Calculated properties

crystal, space group, case, experimental value, method, result
Mg4As2O9, P-3c1, "-3.6% biaxial strain in the (0001) plane, other dimensions held", -, DFT-PBE, mean nearest-neighbour (NN) spacing 1.866 Å; shortest Mg–neighbor distance in the first coordination shell 1.970 Å; d_max from Mg to its first coordination shell 2.150 Å
ilmenite-type manganese metastannate, No. 148, (0001) in-plane biaxial strain of -3%, unstrained MnSnO3 (R-3): volume = 12.02 Å³/atom (diffraction), DFT-PBEsol, mean atomic volume 11.6 A^3/atom
CsAuTe, No. 51, (001) in-plane biaxial strain of -3.6%, unstrained CsAuTe (Pmma): volume = 39.55 Å³/atom (diffraction), DFT-PBEsol, mean atomic volume 37.1 A^3/atom
3C-SiC, F-43m, -, electron mass = 0.31 m_e (zincblende), SCAN, effective mass of electrons 0.29 m_0
ZrCu2Hg, Fm-3m, -, -, DFT-PBE, elastic stiffness c44 73.82 GPa; Poisson's ratio (Voigt–Reuss–Hill average) 0.327; longitudinal sound speed in the polycrystalline material 4.209 km s⁻¹; S-wave velocity of the polycrystalline material 2.136 km s⁻¹; Debye temperature (elastic) 280.1 K
InGaAlAs3, No. 156, -, -, HSEsol, calculated energy band gap 0.95 eV
W2MoCrC4, No. 25, -, -, DFT-PBEsol, formation energy from the elements -0.15 eV per atom
zinc-blende AlAs, F-43m, -2% uniaxial strain along [111], unstrained AlAs (F-43m): volume = 22.67 Å³/atom (diffraction), DFT-PBE, mean atomic volume 23.3 A^3/atom